Computed values

IrPt7Si8 (Pm) | PET-OMat-S (machine-learned potential) | volume: 15.2 Å³ per atom
TiTaSi4 (C2/m) | rSCAN | volume: 14.6 Å³ per atom
B1 sodium iodide, 1 GPa | SevenNet-l3i5 (machine-learned potential) | volume: 32.9 Å³ per atom; vs experimental value: NaI (Fm-3m) at ambient pressure: volume 33.90 Å³/atom (diffraction)
MoSTe (R3m), (0001)-plane biaxial strain: +1.5% | PBE+rVV10L | volume: 21.8 Å³ per atom
La4BiSb3 (Pm-3m), uniaxially strained by -0.75% along [001] | DFT (PBE) | volume: 35.3 Å³ per atom
Al3GaN4 (P3m1) | PET-OMat-S (machine-learned potential) | volume: 10.9 Å³ per atom
Zn4S3Se (R-3m), 1.5 GPa | DFT (PBE) | volume: 17.0 Å³ per atom
InGaAl2P4 (Cm) | DFT (PBE) | volume: 22.1 Å³ per atom
AlInO3 (R32) | DFT (PBEsol) | volume: 10.6 Å³ per atom
Pt3CuAl4 (R3) | TPSS | volume: 14.4 Å³ per atom
Cd2SnSiO6 (R3) | MACE-MPA-0 (machine-learned potential) | volume: 12.1 Å³ per atom
titanium (Ti) (P6/mmm) | EAM (force field) | volume: 18.1 Å³ per atom; vs experimental value: Ti (P63/mmc): volume 17.64 Å³/atom (diffraction)
Sn3Si7 (I-4m2), uniaxially strained by -0.75% along [001] | r2SCAN meta-GGA | volume: 23.9 Å³ per atom
manganese monoarsenide (MnAs) (P63/mmc) | r2SCAN meta-GGA (remark: doubtful) | volume: 17.4 Å³ per atom; vs experimental value: MnAs (Pnma): volume 16.73 Å³/atom (diffraction)
cinnabar-type cadmium(II) telluride (P3121), (0001)-plane biaxial strain: -0.75% | PBE+D3(BJ) | volume: 30.0 Å³ per atom; vs experimental value: unstrained CdTe (F-43m): volume 34.01 Å³/atom (diffraction)
C14 TiFe2 | EAM (force field) | volume: 13.3 Å³ per atom; vs experimental value: volume 13.00 Å³/atom (diffraction)
defect chalcopyrite CdGa2S4 (I-4) | PBE+D3 | volume: 22.7 Å³ per atom; vs experimental value: volume 22.37 Å³/atom (diffraction)
Pt3NiAl4 (R3) | EAM (force field) | volume: 14.8 Å³ per atom
CoAl3 (P4/mmm) | EAM (force field) | volume: 15.8 Å³ per atom
RhCuAl6 (P-6m2), at 2.5 GPa | PET-OMAD-S (machine-learned potential) | volume: 14.9 Å³ per atom
Ca2TeSeO6 (Pm) | DFT (PBEsol) | volume: 14.2 Å³ per atom
Ge2Bi2Te5 (Cm), +1.5% uniaxial strain along [100] | PET-MAD-S 1.6 (machine-learned potential) | volume: 33.7 Å³ per atom
rutile (titanium(IV) oxide), (100)-plane biaxial strain: +0.75% | rigid-ion Morse (force field) | volume: 10.6 Å³ per atom; vs experimental value: unstrained TiO2 (P42/mnm): volume 10.38 Å³/atom (diffraction)
Co4HfAl3 (Im-3m) | DFT (PBE) | volume: 12.8 Å³ per atom